Simulation summary

With DD-r2SCANH with spin-orbit coupling, we obtain for ordered Mg0.6Cd0.4S (space group C2) a calculated band-gap energy of 4.3 eV. Calculations on CsAgCoF6 (space group P4_1) with r2SCAN yield a mean atomic volume of 17 Å^3/atom. With r2SCAN, we obtain for MnHf3N3 (space group P4/mmm) a ΔHf of -1.6 eV/atom. With r2SCAN+rVV10, we obtain for LiCuO2 (space group Fd-3m) a mean atomic volume of 8 Å^3/atom. With r2SCAN+rVV10 with independent particles and HSE06's gap, we obtain for RbAuCl3 (space group I4/mmm) (gap: HSE06, wavelength: 589, thickness: 500) an independent-particle electronic dielectric constant of 11.35. Calculations on FeBe3 (space group I4/mmm) (double counting: fixed, kelvin: 600) with PBEsol+DMFT at 600 K with a fixed double counting, paramagnetic yield a paramagnetic DMFT band gap of 0.0 eV, a mass renormalisation factor within DMFT of 2.5, a DMFT electronic specific heat coefficient per formula unit of 23.9 mJ/(mol K²), a largest dynamically screened local magnetic moment along a single axis in the paramagnetic phase (DMFT) of 0.7 μB and a largest instantaneous local magnetic moment along one axis from DMFT of 1.65 μB. With r2SCAN, we obtain for LiRuO3 (space group R3c) a ρ of 5.39 g/cm3, a formation energy with respect to competing phases of -13 meV/atom and an E_coh of 4.75 eV/atom. Calculations on AgGaB4S8 (space group P-4) with HSE06 yield a calculated Eg^dir of 1.99 eV. Calculations on Bi2Se3 (space group P2_1/m) with HSE06+D3 yield a calculated Eg^dir of 1.05 eV and a ρ of 8.00 g/cm3. Experimentally, Bi2Se3 (R-3m) has a density of 7.66 g/cm³. Experimentally, Bi2Se3 (tetradymite type, R-3m) has a band gap of 0.28 eV. With r2SCAN, we obtain for ScNi5 (space group P6/mmm) a ρ of 7.50 g/cm3, a formation energy with respect to competing phases of 14 meV/atom, an E_coh of 4.81 eV/atom and an electronic density of states at the Fermi level N(EF) of 0.71 per eV per atom. With a learned potential, which relaxed it where DFT didn't, we obtain for LiAuSnTe2 (space group P4/nmm) a MLIP-optimized volume of 25.03 Å^3/atom, a formation energy from geometry optimization with a machine learning interatomic potential alone of -0.398 eV/atom and a MLIP E_hull (MLIP-relaxed structure) of 96 meV/atom. With r2SCAN+rVV10, we obtain for Rb4RaAs2 (space group I2_12_12_1) a calculated Eg^dir of 0.73 eV. With r2SCAN, we obtain for Sr3Mn2Al2As2O5 (space group I4/mmm) a largest local moment of 3.68 μB, a μ0M of 0.00 T and an E(lowest non-FM order) − E(FM) of -575 meV per magnetic atom. Calculations on Cu2WO4 (space group P2/c) with r2SCAN+rVV10 yield a net magnetic moment μ of 0.0 Bohr magnetons per atom. Calculations on VTcCl6 (space group P-31c) (element: V) with r2SCAN+U+V (U and V by linear response) yield a maximum atomic moment m_max within r²SCAN+U+V of 2.50 μB. With HSE06, we obtain for BaCu2SnS4 (space group Ama2) a calculated band-gap energy of 2.0 eV. Experimentally, BaCu2SnS4 (trigonal, P31) has a band gap of 1.88 eV. With r2SCAN+D3, we obtain for Se (space group C2/m) a ρ of 5.11 g/cm3 and a formation energy with respect to competing phases of 89 meV/atom. In the lab, Se (phase not stated) shows a density of 4.82 g/cm³ (given as specific gravity). Calculations on Rb2KOsO4 (space group I4/mmm) with r2SCAN yield a largest local moment of 0.33 μB, a μ0M of 0.00 T and an E(lowest non-FM order) − E(FM) of -1 meV per magnetic atom. Calculations on Hf2TiV3 (space group P6_3/mmc) with PBE yield a ρ of 9.14 g/cm3, a formation energy with respect to competing phases of 73 meV/atom, an E_coh of 5.64 eV/atom and an electronic density of states at the Fermi level N(EF) of 2.04 per eV per atom. Calculations on RbOH·2H2O (space group I4mm) with r2SCAN+D3 yield a mean atomic volume of 9 Å^3/atom. Calculations on NaMgH3 (space group Pnma) with r2SCAN yield a mean atomic volume of 11 Å^3/atom. Experimentally, it has a volume of 11.38 Å³/atom (diffraction). With PBE, we obtain for K2UTe3 (space group C2/m) a calculated Eg^dir of 0.26 eV. With PBE, we obtain for MoNi9 (space group P-1) a ρ of 9.19 g/cm3, a formation energy with respect to competing phases of 33 meV/atom, an E_coh of 4.92 eV/atom and an electronic density of states at the Fermi level N(EF) of 1.24 per eV per atom. Calculations on RbAu3S2 (space group Cmcm) with r2SCAN+rVV10 yield a net magnetic moment μ of 0.0 Bohr magnetons per atom. Calculations on KLaHf2O6 (space group I-42m) with HSE06 yield a calculated band-gap energy of 5.6 eV. Calculations on GaNbO4 (space group P2/c) with DD-r2SCANH with spin-orbit coupling yield a calculated band-gap energy of 5.3 eV. With r2SCAN, we obtain for NiFe2VO6 (space group Pc) a ρ of 5.36 g/cm3. With r2SCAN, we obtain for MgAl2SiP4 (space group Cmc2_1) a ΔHf of -0.6 eV/atom. With PBEsol, we obtain for Rb2NaInH6 (space group Fm-3m) a ΔHf of -0.1 eV/atom. With r2SCAN+U, we obtain for KFePdF6 (space group F-43m) a ρ of 3.79 g/cm3. Calculations on ZrIn (space group P4/mmm) with r2SCAN yield a ΔHf of -0.4 eV/atom. With HSEsol, we obtain for RbSn2Cl5 (space group I4/mcm) a net magnetic moment μ of 0.0 Bohr magnetons per atom.